Simulation summary

| Compound | Symmetry | System | Method | Remark | Volume per atom [Å³/atom] | measured |
|---|---|---|---|---|---|---|
| monoclinic ZrGe3O8 | P2/c | P2/c ordering, 50% unlike pairs | rigid-ion Morse (force field) | - | 11.2 | - |
| orthorhombic CGeSi4 | Imm2 | +3% [100] uniaxial strain | SevenNet-l3i5 (machine-learned potential) | doubtful: it relaxed to a cell whose proportions differ from the given one's by over 8% | 17.4 | - |
| monoclinic SnRu2SeS2 | Pc | +1% [010] uniaxial strain | PET-MAD-S 1.6 (machine-learned potential) | - | 18.0 | - |
| rhombohedral FeMn2Te3 | R-3c | at 4 GPa | DFT (PBEsol) | - | 17.3 | - |
| MgZnSn2O6 | R3 | -1.2% biaxial strain in the (0001) plane | DFT (PBEsol) | - | 11.2 | - |
| LaTi2BiO6 | R32 | - | DFT (PBEsol) | - | 12.0 | - |
| tetragonal TiHfSr2O6 | P4/mbm | - | SevenNet-l3i5 (machine-learned potential) | - | 13.1 | - |
| orthorhombic NiPtGe2 | Pmc2_1 | -2.4% [010] uniaxial strain | DFT (PBEsol) | - | 14.5 | - |
| CoFe | Pmm2 | - | MACE-MPA-0 (machine-learned potential) | - | 11.6 | CoFe (Pm-3m): volume 11.66 Å³/atom (diffraction) |
| monoclinic GeSi4C5 | Cm | (100) plane strained biaxially by +3% | GFN1-xTB (tight binding) | - | 11.8 | - |
| AlAg | R-3m | - | DFT (PBEsol) | - | 16.2 | - |
| rhombohedral GaScN2 | R-3m | - | optB88-vdW | - | 10.6 | - |
| trigonal ZnCdTe2 | P3m1 | - | MACE-MPA-0+D3(BJ) (machine-learned potential) | - | 31.8 | - |
| orthorhombic Zn5S3SeTe | Imm2 | - | MACE-MPA-0 (machine-learned potential) | - | 22.6 | - |
| MnFePtCo5 | Pmmm | -1.2% uniaxial strain along [001] | DFT (PBEsol) | - | 11.2 | - |
| trigonal SnSi3 | P3m1 | (0001) plane strained biaxially by -1.6% | revPBE | - | 23.6 | - |
| Ge2SiN4 | P21/m | +1.5% biaxial strain in the (001) plane | SevenNet-0 (machine-learned potential) | - | 12.2 | - |
| tetragonal Al4Ni3Co | P4/mmm | (001) plane strained biaxially by -0.75% | PET-OMat-S (machine-learned potential) | - | 11.9 | - |
| monoclinic Ag8LuCsSb4 | C2/m | - | PET-OMAD-S (machine-learned potential) | - | 22.6 | - |
| orthorhombic AlGa2As3 | Imm2 | - | AM05 | - | 22.9 | - |
| tetragonal CuLaOSe | P4/nmm | - | r2SCAN+D3(BJ) | - | 17.8 | volume 18.19 Å³/atom (diffraction) |
| Cd3Hg3SeTe5 | Cm | -1% uniaxial strain along [100] | DFT (PBEsol) | - | 33.4 | - |
| tetragonal AlInP2 | P-4m2 | -2% [001] uniaxial strain | GFN1-xTB (tight binding) | - | 23.6 | - |
| monoclinic Mo3W | C2/m | (010) plane strained biaxially by -0.5% | PET-OMat-S (machine-learned potential) | - | 15.8 | - |